Simulation summary

* NaBC in P63/mmc: r²SCAN volume 9.5 Å³ per atom
* CuAsSe in No. 62: r²SCAN volume 21.4 Å³ per atom [observed: CuAsSe (Pbcn): volume = 21.29 Å³/atom (diffraction)]
* CuCoF<sub>4</sub> in No. 113, (2+2) SL: GGA-PBEsol volume 11.2 Å³ per atom
* ScInTe2 in P-6m2, 2 + 2 superlattice: r²SCAN volume 32.4 Å³ per atom
* Pb2SeS in R-3m, 1 + 1 superlattice: WC volume 27.5 Å³ per atom
* InAlSe<sub>2</sub> in No. 59, (2+2) SL: HSE volume 24.8 Å³ per atom
* GaAuCu<sub>2</sub>Se<sub>2</sub>S<sub>2</sub> in No. 111, (2+2) SL: GGA-PBEsol volume 20.2 Å³ per atom
* GaIrSi in No. 13, (2+2) SL: r²SCAN volume 15.4 Å³ per atom